Computed values

rhombohedral Cu₃Se₂ (R32, No. 155), at 16 GPa / HSE / mean atomic volume 14.7 Å3/atom; vs experiment: Cu3Se2 (P-421m) at ambient pressure: volume 17.56 Å³/atom (diffraction)
monoclinic In₅Ga₃As₈ (C2/m, No. 12) / r²SCAN / mean atomic volume 21.4 Å3/atom
tetragonal Hf₂Ni₂Au (P4/mbm, No. 127), -1% (100) biaxial strain / HSE / mean atomic volume 15.7 Å3/atom
monoclinic Ca₈Ni₃Pt (Pm, No. 6) / GGA-PBEsol / mean atomic volume 28.1 Å3/atom